| formula | space group | system | expt. | theory | remark | result |
|---|---|---|---|---|---|---|
| monoclinic AlScTa₂O₈ | P2 | - | - | PBEsol | - | harmonic average of the effective mass of holes over crystal directions 1.918 m₀ |
| BaCaNb2O6 | P4/mmm | -1.5% biaxial strain in the (001) plane | - | revPBE | - | energy difference ΔE with respect to the unstrained lattice 6.764 meV atom⁻¹; average in-plane stress (tensile positive) -5.536 GPa |
| rhombohedral Cd₂AsI | R3m | - | - | MS2 | doubtful: so small a gap may close between the k-points | theoretical electronic band gap 0.05 eV |
| monoclinic In₂Ge₂O₇ | - | (010) plane strained biaxially by +1.2% | unstrained In2Ge2O7 (C2/m): volume = 12.54 Å³/atom (diffraction) | PBE | - | V/N 13.6 Å^3/atom |
| KYHf2O6 | Amm2 | - | - | PBEsol | - | theoretical electronic band gap 3.99 eV |
| orthorhombic SrPbTi₂O₆ | Pmm2 | - | Pb0.5Sr0.5TiO3 (alloy): optical gap = 3.55 eV (film) | GW (G0W0 from PBE) | - | theoretical electronic band gap 3.59 eV |
| tetragonal Ba₂HfRuO₆ | P4/mmm | (001) plane strained biaxially by -1.6% | - | LAK | not the ground state | DOS near EF (about ±0.2 eV) 0.151 states/eV per atom; spin polarization ratio near the Fermi energy -88.62 %; maximum atom-resolved spin moment 1.405 μB |
| CoRhAl2 | Imm2 | - | - | PBEsol | - | theoretical electronic band gap 0.00 eV |
| hexagonal KSnSb | P6₃mc | - | - | r2SCAN | - | formation enthalpy -0.43 eV per atom |
| AlB2-type TaB2 | P6/mmm | at 2 GPa | TaB2 (P6/mmm) at ambient pressure: volume = 8.98 Å³/atom (diffraction) | PBEsol | - | V/N 9.0 Å^3/atom |
| trigonal Ge₃Si₅ | P3m1 | (0001) plane strained biaxially by -1.5% | - | Tersoff (force field) | - | lowest zone-centre optic mode frequency (negative when imaginary) 82.39 cm-1 |
| B2 ScAg | - | - | - | CHGNet 0.3.0 (machine-learned potential) | without LO-TO splitting | maximum zone-center phonon frequency (no LO-TO splitting) 103 cm-1 |
| tetragonal Rb₃K₃Ag₂O₂ | P4̄m2 | - | - | PBEsol | doubtful: the gap is so narrow that the bands may be inverted | electron effective mass 0.29 m₀ |
| TaNbN2 | P3m1 | - | - | PET-OMat-S (machine-learned potential) | - | V/N 13.4 Å^3/atom |
| rhombohedral CrZrCN | R3m | (0001) plane strained biaxially by -1.5% | - | r²SCAN+rVV10 | not the ground state; doubtful | energy difference ΔE with respect to the unstrained lattice 8.850 meV atom⁻¹; average in-plane stress (tensile positive) -8.508 GPa |
| hexagonal Li₂NF | P6̄m2 | P = 15 GPa | - | PBEsol | - | V/N 7.4 Å^3/atom |
| WRe2 | P-3m1 | - | - | MACE-MPA-0 (machine-learned potential) | - | V/N 15.6 Å^3/atom |
| trigonal Ti₂S₃Te | P3m1 | (0001) plane strained biaxially by -1% | - | PBE+D3(BJ) | - | a-axis length 3.330 Å; cell parameter along the c axis 12.28 Å; mass density 4.499 g/cc; mean nearest-neighbour distance 2.474 Å; min. S–1NN distance 2.365 Å; distance from sulfur to the furthest atom in its first coordination sphere 2.444 Å |
| monoclinic In₆N₅P | Cm | - | - | GFN1-xTB (tight binding) | - | shear modulus (VRH average) 24.17 GPa; E_VRH 65.18 GPa; VRH Poisson's ratio 0.348; Vickers hardness predicted by an empirical model 3.650 GPa; polycrystalline longitudinal elastic wave velocity vl 4.229 km/s; vt (polycrystal) 2.040 km/s |
| orthorhombic TiCoSi | Pnma | -3% axial strain in the [010] direction | - | PBE | doubtful: the average over energy may be far from the value at the Fermi level itself, and can even change the other way | DOS near EF (about ±0.4 eV) 0.798 states/eV per atom |
| rhombohedral LiPtF₆ | R3̄ | - | - | PBE | - | DOS near EF (about ±0.2 eV) 1.010 states/eV per atom |
| Zn2Mn3O5 | I4/mmm | on the lattice of Cd2Mn3O5 | - | PBEsol | - | mean nearest-neighbour distance 2.217 Å; mean Zn-site bond distance (CN = 6) 2.266 Å |
| monoclinic Sn₃HfO₈ | P2 | - | - | PBEsol | - | lowest zone-centre optic mode frequency (negative when imaginary) 119.9 cm-1; average electronic part of the relative permittivity 4.629; static refractive index n(0) averaged over directions 2.151 |
| cubic AlAg₃ | Pm3̄m | - | - | MACE-MPA-0 (machine-learned potential) | - | V/N 17.2 Å^3/atom |
| monoclinic InGa₃Al₂Sb₆ | Cm | -2.4% axial strain in the [010] direction | - | PBEsol | - | distance from antimony to the furthest atom in its first coordination sphere 2.786 Å; mean transverse normal strain 0.595 % |
| trigonal VSnS₃Se | P3m1 | - | - | PBE+D3(BJ) | - | DOS near EF (about ±0.2 eV) 0.261 states/eV per atom; spin polarization ratio near the Fermi energy 87.79 %; maximum atom-resolved spin moment 1.118 μB |
| trigonal Cd₂MnS₂Se | P3m1 | - | - | PBE | not the ground state | electron effective mass 0.08 m₀ |
| monoclinic W₄Mo₃ | C2/m | - | - | EAM (force field) | - | lowest zone-centre optic mode frequency (negative when imaginary) 135.2 cm-1 |
| trigonal InBN₂ | P3m1 | - | - | PBE | - | V/N 10.7 Å^3/atom |
| hexagonal TiGe | P6₃/mmc | - | - | revTPSS | - | DOS near EF (about ±0.2 eV) 0.304 states/eV per atom; mean Fermi velocity ⟨vF⟩ 3.239 10⁵ m/s |
| orthorhombic AlAsS₄ | Cmmm | - | - | PBE | - | DOS near EF (about ±0.2 eV) 0.618 states/eV per atom |
| Al3SbAs2 | P3m1 | - | - | PBEsol | - | bulk modulus 64 GPa |